Simulation summary

Q: What does HSE give for a slab cut parallel to the (11-20) plane of W2Al (thickness ≈ 13 Å, indexed as {110} in the underlying cubic cell, Pt substituted for the outermost Al)?
A: The calculated band gap is 0.00 eV.

Task: estimate the r²SCAN result for the (110) facet of Ti5Ru3 in P4/mmm (4.3 Å thick).
Answer: mean distance to the closest neighbouring atom 2.444 Å, separation of the film's two opposite outermost atomic planes 2.123 Å and shortest interatomic distance d_min 2.414 Å

Q: What does r2SCANh give for Ba3Bi2 in P-3m1?
A: The calculated band gap is 0.67 eV.

Task: estimate the HSE result for the (10-11) surface of MgZn2N2 in P-3m1 (10.2 Å film).
Answer: mean distance to the closest neighbouring atom 2.052 Å, separation of the film's two opposite outermost atomic planes 9.151 Å and shortest interatomic distance d_min 1.957 Å

Q: What does GGA-PBEsol give for a Co dopant on a Cr site in chromium nitride in I4/mmm (1/16 substitution)?
A: The electronic density of states near the Fermi level (within about 0.4 eV) is 0.786 states/eV per atom, the spin polarization ratio near the Fermi energy is 9.13 %, the net μ_spin per cell is 1.291 μB and the maximum spin magnetic moment on a single atom is 2.015 μB.

Q: What does r²SCAN give for Ca4Cd3Ag in Im-3m?
A: The V/N is 27.1 A^3/atom.

Q: What does optB86b-vdW give for the (10-11) facet of Pd2AuSn4 in R-3m (11.2 Å thick)?
A: The electronic density of states near the Fermi level (within about 0.2 eV) is 0.326 states/eV per atom.

Q: What does GGA-PBEsol give for the (11-20) facet of InGaAsSb in P3m1 (8.6 Å thick)?
A: The E_surf is 0.47 J/m^2.

Q: What does rev-vdW-DF2 give for a sheet of In3GaTeSe3 in Pm (2 layers) (remark: doubtful)?
A: The E_vac − E_VBM is 5.37 eV.

Task: estimate the mTASK result for the (11-20) facet of Au2SbTe in R-3m (8.1 Å thick) (remark: doubtful).
Answer: electronic density of states near the Fermi level (within about 0.2 eV) 0.469 states/eV per atom

Task: estimate the r2SCAN+rVV10 result for a neutral Te vacancy (site 4 of 9) in Bi2InSb3Te9 in P3m1 (pure-element reservoirs, 45-atom supercell).
Answer: formation enthalpy 1.88 eV

Q: What does HSE give for Ag2InSe2S in Cc?
A: The calculated band gap is 0.00 eV.

Task: estimate the r²SCAN result for Mg4Zr2Ag3AuGa4 in Pm.
Answer: reflectance (589 nm) 46.48 %, n at 589 nm 3.371, Im(ñ) at 589 nm 2.468, n at 193 nm 0.845 and Im(ñ) at 193 nm 1.856

Q: What does EAM (force field) give for NiAl2 in C2/m?
A: The V/N is 13.3 A^3/atom.

Task: estimate the MS-PBEl result for a neutral Mg vacancy in Mg2NiAg in Fm-3m (pure-element reservoirs, 32-atom supercell).
Answer: formation enthalpy 2.16 eV

Q: What does r²SCAN give for the (100) facet of Ti3Sn in I4/mmm (6.0 Å thick)?
A: The mean distance to the closest neighbouring atom is 2.814 Å, the separation of the film's two opposite outermost atomic planes is 4.245 Å and the shortest interatomic distance d_min is 2.773 Å.

Task: estimate the PET-OMAD-S (machine-learned potential) result for the (100) facet of CdHgSSe in Pmn21 (8.5 Å thick).
Answer: E_surf 0.24 J/m^2

Q: What does GGA-PBEsol give for a neutral Zr-on-Fe antisite in CaZrFe4Si4 in P4/mmm (40-atom simulation cell)?
A: The mean radial displacement of the defect's first coordination shell (positive outward) is 0.285 Å and the largest host-atom relaxation distance is 0.312 Å.

Task: estimate the SevenNet-0 (machine-learned potential) result for trinickel boride in I-4.
Answer: Hill shear modulus 53.23 GPa, Young's modulus (Voigt–Reuss–Hill average) 148.2 GPa, C11 270.7 GPa, C12 228.1 GPa, C13 185.0 GPa and C33 316.8 GPa

Task: estimate the HSE result for the (100) surface of Cd2HgSe2Te in Imm2 (11.0 Å film).
Answer: E_surf 0.22 J/m^2

Q: What does MACE-MPA-0 (machine-learned potential) give for iron germanide in Pm-3m?
A: The bulk modulus B is 202 GPa.
Measurements on FeGe (cubic B20, P213) find a bulk modulus of 130 GPa (295 K, high-pressure synchrotron powder diffraction).

Task: estimate the r²SCAN result for the (100) facet of BaZn2AsSb in P4/nmm (4.8 Å thick).
Answer: workfunction 3.89 eV

Task: estimate the r2SCAN+SOC result for the (010) facet of Y3Si in Pnma (9.0 Å thick).
Answer: workfunction 3.00 eV

Q: What does HSE give for a neutral H interstitial defect in tungsten tetraboride in P63/mmc (40-atom simulation cell)?
A: The electronic density of states near the Fermi level (within about 0.4 eV) is 0.071 states/eV per atom.

Q: What does r²SCAN give for the (110) facet of IrRhIn2 in Fm-3m (6.8 Å thick) (remark: doubtful)?
A: The electronic density of states near the Fermi level (within about 0.2 eV) is 0.559 states/eV per atom.

Q: What does PET-MAD-S 1.6+D3(BJ) (machine-learned potential) give for alumina in C2/c?
A: The V/N is 11.4 A^3/atom.
In experiments on Al2O3 (R-3c), the volume is 8.47 Å³/atom (diffraction).

Task: estimate the GGA-PBEsol result for the (001) facet of CoPd2 in C2/m (17.8 Å thick).
Answer: calculated band gap 0.00 eV

Task: estimate the GGA-PBEsol result for CaYRh4Sn2 in P-6m2.
Answer: ΔE_f -0.61 eV/atom

Task: estimate the HSE03+SOC result for BaIrIn2 in Cmcm.
Answer: calculated band gap 0.00 eV

Task: estimate the N12-SX result for AlPTe2Se2 in P1.
Answer: calculated band gap 1.54 eV

Task: estimate the PET-OMat-S (machine-learned potential) result for MgGaAlS3Te in P1.
Answer: Hill shear modulus 19.51 GPa, Young's modulus (Voigt–Reuss–Hill average) 49.59 GPa, highest Γ-point phonon frequency of the simulation cell 416.5 cm⁻¹, Poisson's ratio (Hill) 0.271, polycrystalline longitudinal elastic wave velocity v_l 4.380 km s⁻¹ and transverse elastic wave velocity in the polycrystal 2.457 km s⁻¹

Q: What does GGA-PBEsol give for a neutral Ni vacancy in Rh3Ni in I4/mmm (32-atom host supercell, Rh-rich regime)?
A: The formation enthalpy is 1.81 eV.